Compound  Symmetry  System  Method  Computed band gap E<sub>g</sub> [eV]  lab value
WMoSi4  Cmmm  (100) surface, 11.2 Å film  DFT (r2SCAN)  0.00  -
B<sub>2</sub>CNi<sub>2</sub>Pr  I4/mmm, No. 139  (100) facet, 3.6 Å film  DFT (PBEsol)  0.00  bulk B2CNi2Pr (I4/mmm): band gap = 0 eV (metallic, no gap)
MnP-type PdSi  Pnma  (100) surface, 8.3 Å film  WC  0.00  bulk PdSi (B31, Pnma): band gap = 0 eV (a metal, no gap)
Au<sub>2</sub>Bi<sub>2</sub>InSn  R3m, No. 160  -  DFT (PBEsol)  0.00  -
Hf<sub>3</sub>S<sub>4</sub>Se<sub>2</sub>  C2/m, No. 12  -  PBE0@PBE  2.09  -
CdCl<sub>2</sub>  R-3m, No. 166  -  PBE0@PBE  5.49  band gap = 6.4 eV (single crystal, near-normal-incidence reflectance)
AlIn<sub>5</sub>N<sub>4</sub>P<sub>2</sub>  Cm, No. 8  -  SCAN  0.00  -
GeSSnTe  Amm2, No. 38  -  rev-vdW-DF2  0.00  -
CdF<sub>9</sub>K<sub>3</sub>Mg<sub>2</sub>  P-3m1, No. 164  -  HSEsol  7.51  -
PbS<sub>3</sub>Zr  Pnma, No. 62  -  HSE03  1.45  -
LiN<sub>3</sub>Si<sub>2</sub>  Cmc2<sub>1</sub>, No. 36  (110) facet, 9.2 Å film  DFT (PBEsol)  3.65  bulk LiN3Si2 (Cmc21): optical gap = 6.4 eV (the energy of exciton creation, at an unstated temperature, by diffuse reflectance)
As<sub>3</sub>Ga<sub>5</sub>P<sub>2</sub>  Cm, No. 8  (010) facet, 7.9 Å film  HSE06@PBE  1.69  bulk GaAs0.6P0.4 (alloy, F-43m): band gap = 1.91 eV (300 K)
orthorhombic MgGeN2  Pna21  -  PBE0@PBE  4.75  MgGeN2 (Pna21): band gap = 4.28 eV (film, optical transmittance)
SSeW  P-3m1, No. 164  two-dimensional (2D) nanosheet, 3 layers  PBE+D3(BJ)  0.76  SSeW (P3m1): optical gap = 1.9 eV (film, 1 layer, 0 K, photoluminescence)
BiSbSnTe<sub>4</sub>  R3m, No. 160  two-dimensional (2D) nanosheet, 1 layer  hybrid DFT (HSE06)  0.91  -
Cu<sub>3</sub>S<sub>2</sub>Se<sub>2</sub>Ta  Cmm2, No. 35  -  DFT (r2SCAN)  1.85  -
Mg<sub>4</sub>O<sub>5</sub>Zn  C2/m, No. 12  (100) facet, 4.3 Å film  DFT (PBEsol)  0.55  -
HgO<sub>8</sub>SSeZn  Pm, No. 6  -  hybrid DFT (HSE06)  3.60  -
2H-Te<sub>2</sub>W  -  two-dimensional (2D) nanosheet, 3 layers  DFT (LDA)  0.91  Te2W (1T'): band gap = 0.06 eV (monolayer, film, epitaxial, approximate, spin-orbit gap, STS and ARPES)
As<sub>3</sub>Ga<sub>4</sub>P  P-43m, No. 215  -  PBEsol+D3(BJ)  0.88  As3Ga4P (alloy, F-43m): band gap = 1.72 eV (film, photoluminescence)
rhombohedral BiI3  R-3  -  HSE06@PBE  2.96  band gap = 1.7 eV
AsF<sub>6</sub>Na  Fm-3m, No. 225  (001) facet, 8.1 Å film  hybrid DFT (HSE06)  7.72  -
O<sub>4</sub>TaTi  Cmmm, No. 65  -  MS2  0.00  -
N<sub>2</sub>SnZn  P-6m2, No. 187  (11-20) facet, 5.5 Å film  DFT (PBE)  0.00  -
monoclinic InSe  C2/m  -  HSE06@PBE  1.11  InSe (phase not stated): band gap = 1.3 eV (298 K, direct, bulk)
Ge<sub>3</sub>Si<sub>2</sub>Sn  I-4m2, No. 119  (100) facet, 6.1 Å film, hydrogen-capped  PBE0@PBE  2.38  -
AgAlSb<sub>2</sub>Se<sub>5</sub>  P3m1, No. 156  two-dimensional (2D) nanosheet, 1 layer  optB88-vdW  0.00  -
AgAl3  C2/m  (010) surface, 7.4 Å film  DFT (PBE)  0.00  -
N<sub>4</sub>Nb<sub>3</sub>Ta  Pmm2, No. 25  -  HSEsol  0.00  -
rocksalt OZn  -  (001) facet, 14.9 Å film  vdW-DF-cx  0.99  bulk OZn (wurtzite, P63mc): band gap = 3.2 eV
zincblende GeSi  F-43m, No. 216  (110) facet, 13.9 Å film, hydrogen-capped  DFT (r2SCAN)  1.15  Si0.5Ge0.5 (alloy, amorphous): optical gap = 1.45 eV (film, hydrogenated a-Si,Ge:H, about 50 at.% Ge, glow discharge, Tauc plot)
rhombohedral Sb<sub>2</sub>Te<sub>3</sub>  -  two-dimensional (2D) nanosheet, 2 layers  PBE+D3(BJ)  0.40  bulk Sb2Te3 (R-3m): band gap = 0.3 eV (300 K)